DFT results

Compound & Space group & System & Functional & Remark & Result & measured \\
\hline
CaMnGe & #189 & - & DFT (r2SCAN) & - & mean atomic volume 21 Å³ per atom & CaMnGe (P4/nmm): volume 21.68 Å³/atom (diffraction) \\
Cu3FeRh4O9 & #160 & - & r2SCAN+U & - & crystal density 6.77 g/cm3; energy above the lowest-energy combination of other phases 20 meV atom⁻¹ & - \\
orthorhombic lanthanum titanium trioxide & - & transition: Néel & HSE06 fit to orders, Monte Carlo & - & Néel temperature TN from a fit to HSE06 energies of magnetic orderings 14 K & Néel temperature 140 K (GdFeO3 type, approximate) \\
CaIr2O5 & #2 & - & DFT (r2SCAN) & - & crystal density 7.96 g/cm3; cohesive energy per atom 5.26 eV per atom & - \\
Zr2Zn2Sn & #194 & - & DFT (r2SCAN) & - & crystal density 6.89 g/cm3; energy above the lowest-energy combination of other phases 185 meV atom⁻¹; cohesive energy per atom 3.82 eV per atom; total density of states (TDOS) at EF 0.61 per eV per atom & - \\
Na6BaI8 (210) & #225 & - & DFT (r2SCAN) & - & surface energy 0.2 J/m2 & - \\
SO (sulfur monoxide) & #148 & - & r2SCAN+rVV10 & - & mean atomic volume 21 Å³ per atom & - \\
CuMgOF2 & #194 & - & DFT (r2SCAN) & the magnetic order is undecided & maximum local magnetic moment 0.14 μB; Js 0.04 T; unsigned degree of spin polarisation at EF 43 %; energy change from FM to the most stable non-FM ordering 3 meV per magnetic atom & - \\